DFT results

## orthorhombic RuMn (space group Amm2)
r2SCAN results
electronic density of states near the Fermi level (within about 0.4 eV): 1.027 states/eV per atom

## trigonal In3NAsSb (space group P3m1), +0.8% equibiaxial strain in (0001)
PBEsol results
electronic density of states near the Fermi level (within about 0.4 eV): 0.149 states/eV per atom
strain-induced change in total energy: 1.032 meV/atom
direction-averaged in-plane stress σ_ip (positive for tension): 0.757 GPa

## ScFe6Ge6 (space group P6/mmm), +0.75% shear strain between [1-100] and [11-20]
PBE results
electronic density of states near the Fermi level (within about 0.4 eV): 0.792 states/eV per atom
degree of spin polarisation around E_F: -21.69 %
maximum atom-resolved spin moment: 1.897 μB
strain-induced change in total energy: 0.186 meV/atom
stress in shear: 0.562 GPa
experiment: unstrained ScFe6Ge6 (P6/mmm): ordered moment 1.52 μB (for Fe, 2 K, powder neutron diffraction)

## MnP-type FeP (space group Pnma)
PBEsol results
electronic density of states near the Fermi level (within about 0.4 eV): 0.460 states/eV per atom
maximum atom-resolved spin moment: 0.580 μB
experiment: ordered moment 0.41 μB (MnP type, for Fe, double helix)